TaN [P3̄m1], neutral H at an interstitial site, calculated in a cell of 36 atoms
functional: DFT (PBEsol)
maximum displacement of a host atom from its unrelaxed position: 0.072 angstrom

InAlPAs [Cc], neutral As antisite on the P site, calculated in a cell of 32 atoms
functional: DFT (PBEsol)
mean outward NN displacement Δr around the defect: 0.061 angstrom
maximum displacement of a host atom from its unrelaxed position: 0.073 angstrom

ordered Hf₀.₅Ti₀.₅O₂ [I4₁/a]
functional: optB88-vdW
enthalpy of formation: -3.65 eV per atom
measured: Hf0.5Ti0.5O2 (orthorhombic alpha-PbO2 type, disordered, Pbcn): formation enthalpy = -3.513 eV/atom (powder, 298 K, oxide-melt solution calorimetry with tabulated oxide enthalpies)

ordered InSe₀.₅S₀.₅ [R3m], 2D form, 4 layers thick
functional: PBE+D3(BJ)
nearest-neighbor distance averaged over all atoms: 2.598 angstrom
vertical distance between the top and bottom atoms: 29.78 angstrom
average interlayer distance d: 8.168 angstrom

TaWS₃Se [P3m1], neutral S antisite on the Se site, calculated in a cell of 24 atoms
functional: DFT (PBE)
near-Fermi-level density of states (DOS, window half-width ≈ 0.4 eV): 0.348 states/eV per atom

A7 Sb(0001) slab, 14.7 Å thin film
functional: r2SCAN meta-GGA
nearest-neighbor distance averaged over all atoms: 2.929 angstrom
distance between the top and bottom atomic planes of the slab: 13.13 angstrom
closest atom–atom distance: 2.927 angstrom

Rh2S3, (0001) film, about 8 Å thick
functional: DFT (PBE)
calculated E_gap: 0.21 eV

PbCdTe₂ [R3̄m]
functional: DFT-LDA
atomic volume: 29.2 Å³/atom

BaGe₅(1 1 0) slab [Imma], 4.2 Å thin film
functional: WC
work function: 4.02 eV

Pt₃Hg [Pm3̄m]
functional: r2SCAN meta-GGA
lattice parameter a: 4.038 angstrom

RuCuAl₄(1 0 0) slab [I422], 8.9 Å thin film
functional: DFT (PBE)
remark: doubtful: it includes the strain energy of another functional's geometry
γ_surf: 1.64 J m-2

In₃Ga₃As₂P₃Sb [Pm]
functional: MS2
remark: doubtful: it includes the strain energy of another functional's geometry
enthalpy of formation: -0.22 eV per atom

GeSi₄C₄Sn [R3m]
functional: DFT (PBEsol)
near-Fermi-level density of states (DOS, window half-width ≈ 0.4 eV): 0.143 states/eV per atom

Ti₄C₃N(112̄0) slab [R3̄m], 7.6 Å thin film
functional: r2SCAN meta-GGA
remark: doubtful: it includes the strain energy of another functional's geometry
γ_surf: 3.67 J m-2

3R-NbS₂, 2D form, 1 monolayer
functional: MACE-MPA-0 (machine-learned potential)
remark: doubtful: it includes the strain energy of another functional's geometry
enthalpy of formation: -1.02 eV per atom

KScBr₄(0 1 0) slab [Cmmm], 5.3 Å thin film
functional: HSE06 hybrid DFT
valence band maximum below the vacuum level: 7.39 eV

4H-GaSe, 2D form, 1 monolayer
functional: PBE+D4
calculated E_gap: 2.08 eV
measured: GaSe (P63mc): band gap = 2.3 eV (film, 3 layers, 77 K, scanning tunnelling spectroscopy)

Cu₂SO₄ [Fddd], 2D form, 1 monolayer
functional: r2SCAN+D3(BJ)
hole conductivity effective mass (directional harmonic mean): 2.134 m_e

AcOBr [P4/nmm]
functional: DFT (PBEsol)
maximum zone-centre phonon frequency ω_max of the modelled cell: 474.9 cm^-1

Al₂CTe [R3m]
functional: DFT (PBEsol)
remark: doubtful: it includes the strain energy of another functional's geometry
enthalpy of formation: 0.07 eV per atom

NbWMo₂(0 1 0) slab [Cmm2], 4.5 Å thin film
functional: WC
near-Fermi-level density of states (DOS, window half-width ≈ 0.2 eV): 0.946 states/eV per atom

krutaite (CuSe₂)
functional: PET-OMAD-S (machine-learned potential)
atomic volume: 18.3 Å³/atom
measured: CuSe2 (Pnnm): volume = 19.43 Å³/atom (diffraction)

ordered ZnS₀.₅Se₀.₅ [P4̄m2]
functional: HSE06 hybrid DFT
calculated largest energy gap near the Fermi level: 2.860 eV
calculated electronic gap between occupied and empty levels: 2.860 eV

Sn₂PtS₃Se₃ [Cm], 2D form, 1 monolayer
functional: rVV10
remark: doubtful
electron affinity (EA): 4.99 eV

CrTaO₄(1 1 0) slab [I4₁md], 9.3 Å thin film
functional: r2SCAN meta-GGA
electron affinity (EA): 5.00 eV

Cd₃Se₂Te [P3m1], As substituting for Se (site 1 of 2), 1 of 18 replaced
functional: DFT (PBEsol)
substitution energy: 1.75 eV

PtNiSi [I-4m2], neutral Si-on-Ni antisite, 24-atom cell, from the pure elements
functional: MACE-MPA-0 (machine-learned potential)
formation energy E_f: 1.65 eV

BiSbSeTe₂ [R3m], 2D form, 1 monolayer
functional: PBE+D4
remark: doubtful
valence band maximum below the vacuum level: 5.14 eV

diamond (C), (1 1 1) surface plane, H-capped slab of thickness 4.1 Å
functional: HSE03
calculated E_gap: 3.68 eV
measured: bulk C (diamond, Fd-3m): band gap = 5.6 eV (300 K)

ordered Ba₀.₅Sr₀.₅(0 1 0) slab [Cmmm], 13.4 Å thin film
functional: revPBE+D3(BJ)
work function: 2.47 eV

NiSb₂ [Pnnm]
functional: r2SCAN meta-GGA
atomic volume: 21.1 Å³/atom
measured: volume = 20.95 Å³/atom (diffraction)

GeSi7 [R3m], neutral Ge interstitial, 32-atom cell
functional: DFT (PBEsol)
maximum displacement of a host atom from its unrelaxed position: 1.448 angstrom